When Cs2NiO2 (I4/mmm) (in the Rb2NiO2 lattice) is calculated with GGA-PBEsol, the net magnetic moment is 0.4 μB per atom.

When stannite CZTSe is calculated with r²SCAN (remark: without LO-TO splitting), the highest zone-center phonon frequency is 227 cm⁻¹. Experimentally, Cu2ZnSnSe4 (I-4) has a highest zone-centre phonon of 236 cm⁻¹ (powder, Raman).

When CoFe (Cmmm) (+1.5% uniaxial strain parallel to [001]) is calculated with GGA-PBEsol, the longest distance from Fe to its first shell of neighbours is 2.437 Å and the mean transverse strain is -0.438 %.

We ran r²SCAN on Ba2ZrTiO6 (P4/mmm) and found that its formation energy is -3.5 eV per atom.

When Sr2TaSnO6 (P4/mmm) (at 4.5 GPa) is calculated with GGA-PBE, the volume is 14 Å³ per atom.

When TaNb7C8 (Fmm2) is calculated with GGA-PBEsol, the formation energy is -0.2 eV per atom.

When GaInBN3 (P3m1) is calculated with B3LYP, the calculated band gap is 2.3 eV.

When Li2Pt4BiAsO8 (P4mm) is calculated with GGA-PBE, the formation energy is -1.0 eV per atom.

We ran MACE-MPA-0 (machine-learned potential) on Mg6ZnS7 (I-4m2) (remark: without LO-TO splitting) and found that its highest zone-center phonon frequency is 399 cm⁻¹.

We ran GGA-PBE on 19H-SiC (P3m1) (-1.2% biaxial strain in the (0001) plane) and found that its energy relative to the unstrained cell is 5.698 meV/atom and its mean in-plane stress, positive in tension is -7.328 GPa.

We ran r²SCAN on Pd4Se (P-42_1c) (+0.5% equibiaxial strain in (001)) and found that its strain normal to the (001) plane is -0.672 %.

When FeReO3F2 (Cmcm) is calculated with r²SCAN, the net magnetic moment is 0.6 μB per atom.

When a sheet of NbOBrI is calculated with GGA-PBEsol, the electron affinity is 4.4 eV.

We ran PBE0 on alpha-copper indium diselenide and found that its calculated smallest direct gap is 1.418 eV. Experimentally, it has a band gap of 1.02 eV (chalcopyrite, approximate).

When VSi3C4 (P3m1) (in the ZrSi3C4 lattice) is calculated with DFT-LDA, the largest spin moment on one atom is 0.443 μB.

We ran optB88-vdW on GaAlPSb (Pmm2) and found that its volume is 25 Å³ per atom.

When InGaZnO4 (R3m) (+2% biaxial strain in the (0001) plane) is calculated with MACE-MPA-0 (machine-learned potential), the volume is 12 Å³ per atom.

We ran CHGNet 0.3.0 (machine-learned potential) on Mg6CdZnSe8 (Cmmm) (-1% equibiaxial strain in (100)) and found that its volume is 21 Å³ per atom.

When Hf2ZrSnO8 (P1) (+2.4% uniaxial strain parallel to [001]) is calculated with r²SCAN (remark: doubtful), the hole mass (harmonic mean over directions) is 2.140 m_e.

We ran PBE+D3(BJ) on ZrSSe (P-3m1) (remark: without LO-TO splitting) and found that its highest zone-center phonon frequency is 326 cm⁻¹.

When indium zinc sulfide (ZnIn2S4) (C2) is calculated with HSE06@PBE, the calculated band gap is 2.6 eV. When ZnIn2S4 (hexagonal, P63mc) is measured, the band gap is 2.4 eV (powder, UV-vis diffuse reflectance).

We ran r2SCAN+rVV10 on vanadium diboride (VB2) (P6_3/mmc) and found that its volume is 8 Å³ per atom. In experiments on VB2 (P6/mmm), the volume is 7.93 Å³/atom (295 K, diffraction).

When lithium hexafluoromanganate(IV) (Li2MnF6) (P-3m1) is calculated with HSE03, the largest spin moment on one atom is 2.900 μB.

When CoIrAgCu (P3m1) (in the RuIrAgCu lattice) is calculated with GGA-PBE, the density of states within about 0.2 eV of the Fermi level is 0.913 states/eV per atom, the mean Fermi velocity is 3.438 10⁵ m/s, the spin polarisation near the Fermi level is -38.99 %, the largest spin moment on one atom is 1.884 μB, the Drude plasma energy (mean over directions) is 5.755 eV and the Drude plasma energy (in the basal plane) is 6.299 eV.

When HfTi3Si4 (Pm) is calculated with DFT-LDA, the formation energy is -0.9 eV per atom.

We ran PET-OMat-S (machine-learned potential) on LuScMn2O6 (P-3m1) and found that its elastic constant C44 is 96.33 GPa.

We ran HSEsol on a sheet of TiSe2 and found that its calculated band gap is 1.3 eV.

We ran GGA-PBE on LaGa2 (P6/mmm) and found that its resistivity times mean free path, ρλ (in the basal plane) is 16.05 10⁻¹⁶ Ω m² and its resistivity times mean free path, ρλ (along c) is 21.33 10⁻¹⁶ Ω m².

We ran PET-MAD-S 1.6 (machine-learned potential) on cadmium silicon arsenide (CdSiAs2) (P3m1) and found that its volume is 25 Å³ per atom.

We ran PET-OMat-S (machine-learned potential) on Nd2SbO2 (I4/mmm) (+2% equibiaxial strain in (110)) and found that its volume is 23 Å³ per atom.

We ran GGA-PBEsol on AuScZr2O6 (Pmm2) and found that its volume is 14 Å³ per atom.

We ran GGA-PBEsol on CsOs2O6 (Fd-3m) (P = 3 GPa) and found that its volume is 14 Å³ per atom.